| Formula | Space group | System | experiment | Functional | Calculated direct gap Eg,dir [eV] |
|---|---|---|---|---|---|
| h-BN | P63/mmc | +0.5% uniaxial strain along [1-100] | BN (hexagonal (layered), P63/mmc): smallest direct gap = 6.42 eV (film, 300 K, photocurrent excitation spectroscopy) | GW (G0W0@LDA) | 4.933 |
| ZrSnS4 | P3m1 | - | - | HSE06 | 2.429 |
| trigonal MgCd2ZnS4 | P3m1 | - | - | HSE06@PBE | 2.454 |
| B3 AlP | - | - | smallest direct gap = 3.62 eV (experimental value from Madelung's handbook) | PBE+D3 | 3.193 |
| InGaAl2O6 | R3 | - | - | PBEsol | 3.079 |
| monoclinic Y6TaNbO14 | C2/m | -0.75% biaxial strain in the (010) plane | - | PBE | 3.097 |
| tetragonal ScSi2NbO8 | I-4m2 | - | - | PBEsol | 2.981 |
| tetragonal BaY2Ta2O9 | I4/mmm | at 4 GPa | - | vdW-DF-cx | 2.235 |